DFT results

1. trigonal Co2Cu intermetallic in P-3m1: PBE lowest optical phonon at the zone centre (negative if imaginary) 98.61 cm⁻¹
2. trigonal Zn2Cd2S3Se in P3m1, lattice parameters set to Mg2Zn2S3Se values: PBE (remark: without LO-TO splitting) highest zone-center phonon 337 cm-1
3. hexagonal bismuth in P6_3/mmc: PBE+D3(BJ) density of states within about 0.2 eV of the Fermi level 0.616 states/eV per atom, mean Fermi velocity 11.53 10⁵ m/s, energy relative to the R-3m structure 76.00 meV/atom
4. tetragonal Cu2LiSbI6 in P4/m: MS2 (remark: doubtful: it includes the strain energy of another functional's geometry) formation energy -0.01 eV/atom
5. orthorhombic HgCd4Se2Te3 in Imm2, ε_biax = +1% in the (100) plane: PBEsol computed band gap 0.00 eV
6. BaPbHf2O6 in Pmm2, +0.8% uniaxial strain along [001]: PBEsol lattice constant a 4.126 Å, lattice constant b 8.243 Å, lattice constant c 4.180 Å, density 9.315 g/cm³, mean distance to the nearest neighbour 2.176 Å, shortest distance from Ba to its first shell of neighbours 2.852 Å
7. orthorhombic ordered PtGe0.5Si0.5 in Pmc2_1: PBEsol (remark: without LO-TO splitting) highest zone-center phonon 383 cm-1
8. tetragonal FePt2Ni9 intermetallic in P4/mmm, uniaxially strained by +2% along [001]: PET-OMat-S (machine-learned potential) volume 11.8 Å³/atom
9. monoclinic PtAgCu2 intermetallic in P2/m, ε_biax = -1% in the (001) plane: PBEsol volume 13.7 Å³/atom
10. ZnCd3S4 in Pm, P1 order with 42% unlike pairs: r2SCAN energy relative to the Cm order -3.307 meV/atom
11. cubic zirconium nitride in Fm-3m, at p = 10 GPa: revPBE volume 11.7 Å³/atom [experiment: ZrN (Fm-3m) at ambient pressure: volume 11.99 Å³/atom (diffraction)]
12. orthorhombic rubidium scandium manganese fluoride (RbScMnF6) in Imma: PBE+U volume 18.2 Å³/atom
13. YScIn2N4 in Cm: r2SCAN volume 12.9 Å³/atom
14. tungsten vanadium molybdenum oxide (WV2MoO10), ultrathin sheet: PBE electron affinity 5.45 eV
15. monoclinic silver indium gallium oxide (Ag2InGaO4) in P2/m: PBE formation energy -1.07 eV/atom
16. SnSi2Ge3 in P3m1, at 1 GPa: PBE density of states within about 0.2 eV of the Fermi level 0.046 states/eV per atom
17. orthorhombic palladium nickel germanide (PdNiGe2) in Pmn2_1: PET-OMat-S (machine-learned potential) volume 15.2 Å³/atom
18. hexagonal tungsten cobalt phosphide (W2Co3P) in P6_3/mmc: PBE formation energy -0.28 eV/atom
19. GeC in R-3m, at 4.5 GPa: LDA hole mass (harmonic mean over directions) 0.696 m_e
20. tetragonal Al2InAsSb2 in I-4m2: PET-MAD-S 1.6 (machine-learned potential) bulk modulus 53 GPa
21. monoclinic iridium ruthenium nickel silicide (IrRuNi6Si8) in Pm: LAK density of states within about 0.4 eV of the Fermi level 0.291 states/eV per atom
22. anatase hafnia: PET-OMAD-S (machine-learned potential) lowest optical phonon at the zone centre (negative if imaginary) 108.2 cm⁻¹
23. trigonal Al3As2Sb in P3m1, ε_biax = +1.5% in the (10-10) plane: r2SCAN+rVV10 electron effective mass 0.34 m_e
24. hexagonal tantalum molybdenum sulfide (TaMoS4) in P-6m2: SCAN density of states within about 0.2 eV of the Fermi level 0.375 states/eV per atom
25. PdPt2 in P-3m1: PBEsol density 18.55 g/cm³, mean distance to the nearest neighbour 2.748 Å, lattice constant a 2.753 Å, lattice constant c 6.773 Å, mean distance from the Pt site to its 12 nearest neighbours 2.760 Å
26. Ca2Zn3O5 in Immm: CHGNet 0.3.0 (machine-learned potential) lowest optical phonon at the zone centre (negative if imaginary) -183.7 cm⁻¹
27. dolomite CaMgC2O6 in R-3: PBEsol formation energy -2.26 eV/atom [experiment: formation enthalpy -558.8 kcal/mol (298 K)]
28. K2TaBiO6 in Amm2: SevenNet-l3i5 (machine-learned potential) shear modulus (Hill average) 66.60 GPa, Young's modulus (Hill average) 159.7 GPa, Poisson's ratio (Hill average) 0.199, longitudinal speed of sound in a polycrystal 5.220 km/s, transverse speed of sound in a polycrystal 3.200 km/s, elastic Debye temperature 432.2 K
29. hcp Au in P63/mmc: revPBE+D3(BJ) volume 17.0 Å³/atom [experiment: volume 17.77 Å³/atom (diffraction)]
30. cubic cesium copper nickel fluoride (Cs4Cu3NiF12) in Im-3m: PBE+U volume 15.4 Å³/atom
31. aluminum nitride: r2SCAN+SOC computed band gap 4.88 eV [experiment: band gap 6.2 eV (adamantine, 300 K)]
32. tetragonal tantalum in I4/mmm: PBE volume 18.6 Å³/atom [experiment: Ta (P-421m): volume 18.44 Å³/atom (295 K, diffraction)]